| formula | space group | system | measured | theory | remark | ionization potential (IP) [eV] |
|---|---|---|---|---|---|---|
| In3GaAlP5 | Imm2 | (010) surface, 6.0 Å film | - | DFT (r2SCAN) | - | 5.39 |
| ZrO2 | #62 | (010) slab, film thickness 4.0 Å | - | hybrid DFT (HSE06) | - | 8.43 |
| P-Cu2WS4 | - | free-standing 2D crystal, layer count 2 | - | optB88-vdW | - | 5.96 |
| ordered GaTe0.5Se0.5 | #186 | free-standing 2D crystal, layer count 3 | - | optB88-vdW | doubtful | 4.73 |
| α-PtO2 | #164 | free-standing 2D crystal, 1L | - | PBE+D3(BJ) | - | 6.96 |
| corundum-type In2S3 | - | (0001) slab, film thickness 5.9 Å | - | HSE06@PBE | - | 6.50 |
| ordered Zr0.5Ti0.5O2 | #18 | (010) slab, film thickness 12.8 Å | - | PBE+U | - | 6.63 |
| TiO2-II | - | (001) slab, film thickness 7.3 Å | TiO2 (P42/mnm): ionisation energy = 7.36 eV (single crystal, (001) face, photoelectron spectroscopy) | DFT-PBEsol | - | 6.67 |
| CaMgSi | #62 | (001) slab, film thickness 16.5 Å | - | DFT (LDA) | - | 2.78 |
| ordered InP0.75As0.25 | #8 | (010) slab, film thickness 10.5 Å | - | DFT-PBEsol | - | 5.23 |
| Sc2SeTe2 | - | sheet | - | DFT-PBEsol | doubtful | 5.25 |
| BP | #194 | free-standing 2D crystal, 1L | - | DFT (r2SCAN) | - | 5.28 |
| ordered Ge2PBr0.5Cl0.5 | - | free-standing 2D crystal | - | DFT-PBE | doubtful | 5.35 |
| W2MoS4Se2 | #8 | free-standing 2D crystal, layer count 2 | - | PBE+D3(BJ) | doubtful | 5.55 |
| diamond-cubic Ge | - | (110) slab, hydrogen-terminated film, 6.1 Å thick | - | DFT-PBE | - | 4.61 |
| Pb2Si3C5 | #5 | (100) slab, film thickness 7.5 Å | - | DFT-PBE | - | 3.69 |